compound  symmetry  system  theory  volume [Å3/atom]  experimental value
monoclinic TaSi₃C₂Ge₂  Pm  +0.8% uniaxial strain parallel to [100]  GGA-PBE  14.7  -
trigonal GeBi₃SbTe₇  P3m1  ε_biax = -3% in the (0001) plane  rev-vdW-DF2  32.0  -
tetragonal tungsten (W)  I4/mmm  -  PET-OMat-S (machine-learned potential)  16.5  W (Im-3m): volume 15.85 Å³/atom (298 K, diffraction)
cubic IrCoCuAl  F-43m  -  GGA-PBE  12.7  -
trigonal Zr₂S₃Se  P3m1  -  PBE+D3(BJ)  22.8  -
cubic rubidium auride (RbAu)  Pm-3m  ε_biax = +0.75% in the (001) plane  GGA-PBE  37.3  unstrained RbAu (Pm-3m): volume 34.41 Å³/atom (293 K, diffraction)
bcc indium  -  -  PET-OMat-S (machine-learned potential)  27.7  In (I4/mmm): volume 26.14 Å³/atom (diffraction)
orthorhombic In₃PAsSb  Imm2  -  revPBE  31.1  -
zincblende SiGe  F-43m  ε_biax = +1.5% in the (001) plane  PET-MAD-S 1.6 (machine-learned potential)  21.8  -
rhombohedral MgCd₃SSe₃  R3m  -  GGA-PBEsol  26.8  -
SnGe  P63mc  -  SevenNet-0 (machine-learned potential)  30.0  -
LiAg3Cl2Br2  P4mm  -1% uniaxial strain along [100]  GGA-PBE  22.9  -
rhombohedral BiIn₃O₆  R3  +1% uniaxial strain parallel to [11-20]  GGA-PBE  14.2  -
AlB3N4  Imm2  at 8 GPa  PBE+D3(BJ)  8.5  -
tetragonal Cu₈O₃S  P-42m  +2% uniaxial strain parallel to [110]  GGA-PBEsol  14.0  -
face-centered cubic silver  -  -  optB88-vdW  18.0  volume 17.05 Å³/atom (293 K, diffraction)
orthorhombic WMo₂ReS₈  Pmm2  -  rev-vdW-DF2  17.8  -
4H-silicon carbide  -  P = 9 GPa  PBE+D4  9.9  SiC (27-layer polytype, R3m) at ambient pressure: volume 10.34 Å³/atom (diffraction)
B2 AuZn  Pm-3m  ε_biax = -1% in the (001) plane  GGA-PBEsol  15.3  unstrained AuZn (Pm-3m): volume 16.23 Å³/atom (diffraction)
monoclinic HfZr₂TiO₈  Pm  ε_biax = -1.5% in the (100) plane  PET-OMat-S+D3(BJ) (machine-learned potential)  11.1  -
monoclinic copper diphosphide (CuP₂)  P2₁/c  +0.8% uniaxial strain parallel to [010]  GGA-PBEsol  15.6  unstrained CuP2 (P21/c): volume 16.14 Å³/atom (diffraction)
Tl2BrI  P4/mmm  -  GGA-PBE  36.3  -
InSbSe2Te  R3m  -2% biaxial strain in the (0001) plane  MACE-MPA-0+D3(BJ) (machine-learned potential)  27.1  -
trigonal Li₆In₅Al  P3m1  P = 5 GPa  PET-OMAD-S (machine-learned potential)  16.9  -